Calculated properties

## L12 SnPt₃ in Pm-3m, -1% biaxial strain parallel to (001)
HSE results
density of states within about 0.2 eV of the Fermi level: 0.220 states/eV per atom
mean Fermi velocity: 3.777 10⁵ m/s
energy relative to the unstrained cell: 3.025 meV/atom
mean in-plane stress, positive in tension: -2.974 GPa

## Zn₃Se₂Te in I-4m2
GGA-PBEsol results
lattice constant a: 4.100 Å
lattice constant c: 17.27 Å
density: 5.510 g/cm³
mean distance to the nearest neighbour: 2.485 Å

## Y-Zr-Al compound YZr₂Al in P4/mmm, lattice parameters set to ScZr₂Al values
optPBE-vdW results
remark: without LO-TO splitting
highest zone-center phonon: 256 cm-1

## Mn-Ni-Ir-Sn compound MnNiIrSn in Pmmm
GGA-PBEsol results
density: 12.33 g/cm³
mean distance to the nearest neighbour: 2.675 Å
lattice constant a: 3.673 Å
lattice constant b: 3.889 Å
lattice constant c: 4.002 Å
mean distance from the Ni site to its 12 nearest neighbours: 2.727 Å

## Sr₂GeSe₄ in P2₁/m
AM05 results
calculated band gap: 1.20 eV
experimental value: Sr2GeSe4 (Ama2): band gap = 2.0 eV (optical)

## Ti-Zn-Pb compound Ti₂ZnPb in P4/mmm, lattice parameters set to Ti₂ZnGa values
LDA results
density of states within about 0.2 eV of the Fermi level: 0.622 states/eV per atom
mean Fermi velocity: 4.060 10⁵ m/s

## cesium lithium indium chloride Cs₂LiInCl₆ in P-3m1
PET-OMat-S (machine-learned potential) results
remark: without LO-TO splitting
highest zone-center phonon: 309 cm-1
experimental value: Cs2LiInCl6 (R-3m): highest zone-centre phonon = 321 cm⁻¹ (powder, Raman)

## Sn₆STe₅ in P-3m1, -4.5% biaxial strain parallel to (10-10)
LDA results
mean in-plane stress, positive in tension: -3.095 GPa